Calculated properties

crystal; space group; system; method; result; experiment
LiFe₃O₅; P1; -; HSE06 hybrid DFT; calculated electronic band gap 3.98 eV; -
Hf₉VIr₃Si; P6₃/mmc; -; r2SCAN meta-GGA; "calculated density 14.11 g/cc; cohesion energy 6.87 eV atom⁻¹; N(E_F) 0.701 per eV per atom"; -
SiPN₃; Cc; -; GGA-PBE; magnetic moment 0.00 μ_B/atom; -
Cs3Ca2Br4Cl3; I4/mmm; -; r2SCAN meta-GGA; optical dielectric constant calculated with r2SCAN 2.62; -
CrGeO₄; I4₁/a; -; r²SCAN+U; FM stabilisation energy against the most favourable competing order 35 meV per magnetic atom; -
NbNiGa; Cmcm; -; GGA-PBE; magnetic moment 0.00 μ_B/atom; -
Fe2BrF5; P4/nbm; -; r²SCAN+U+rVV10; "max. atomic moment 4.00 μ_B; magnetization 0.00 T; FM stabilisation energy against the most favourable competing order -173 meV per magnetic atom"; -
LaPt2Si; Cmcm; -; r2SCAN meta-GGA; formation energy from the elements -1.23 eV atom⁻¹; -
BaNi2P2; I4/mmm; -; r²SCAN+rVV10; magnetic moment 0.00 μ_B/atom; -
InI; Cmcm; -; a fit to the RPA's screening (on r²SCAN's bands); screening parameter μ 1.13 Å⁻¹; -
KAg2CaTe4; I4mm; -; r2SCAN meta-GGA; magnetic moment 0.00 μ_B/atom; -
Ra₂LaTaO₆; I4/m; -; HSE06 hybrid DFT; formation energy from the elements -3.12 eV atom⁻¹; -
Ti₃Pt₃Al₂; Cmcm; -; r2SCAN meta-GGA; "calculated density 10.01 g/cc; energy above the lowest-energy combination of other phases 102 meV per atom; cohesion energy 5.68 eV atom⁻¹; N(E_F) 0.65 per eV per atom"; -
CoNi2Be4B3; Cmc21; -; GGA-PBE; formation energy from the elements -0.22 eV atom⁻¹; -
Rb2KFeF6; Fm-3m; -; spin-polarised G0W0@r²SCAN (with PBE+U's spin-orbit coupling added); "energy separation between spin-up and spin-down conduction band minima from single-shot GW on r2SCAN with SOC 1.66 eV; spin–orbit-corrected G₀W₀(r²SCAN) bandgap 6.69 eV; onset of unoccupied d states measured from the conduction band bottom (G0W0+SOC, r2SCAN starting point) 0.00 eV"; -
Tl3MoCl5; P21/m; -; r²SCAN+U+rVV10; cell volume per atom 29.2 A^3/atom; -
MnAuF₅; P4/mmm; -; r²SCAN+U; calculated electronic band gap 0.00 eV; -
AlGeS; R3̄m; start: HSE06; G0W0@HSE06; "lowest direct QP gap from one-shot GW starting from HSE06 1.66 eV; excess of the smallest direct quasiparticle bandgap over the fundamental one in one-shot GW from HSE06 0.17 eV"; -
Be2BPN4; Pc; -; r2SCAN meta-GGA; formation energy from the elements -1.19 eV atom⁻¹; -
Rb2LiYH6; Fm-3m; -; GGA-PBE; "calculated density 2.67 g/cc; energy above the lowest-energy combination of other phases 134 meV per atom; cohesion energy 2.35 eV atom⁻¹"; -
CsFeSiO₄; P6₃; -; GGA-PBE; energy above the lowest-energy combination of other phases -21 meV per atom; -
AgBi3S5; C2/m; -; r2SCAN meta-GGA; calculated electronic band gap 0.74 eV; band gap = 0.6 eV (polycrystal, 295 K, diffuse reflectance absorption edge)
CaYbTe2; Pnma; -; GGA-PBE; "calculated density 6.01 g/cc; energy above the lowest-energy combination of other phases 21 meV per atom; cohesion energy 3.68 eV atom⁻¹; N(E_F) 0.23 per eV per atom"; -
La₅CoSi₂; Fmmm; -; r2SCAN meta-GGA; magnetic moment 0.00 μ_B/atom; -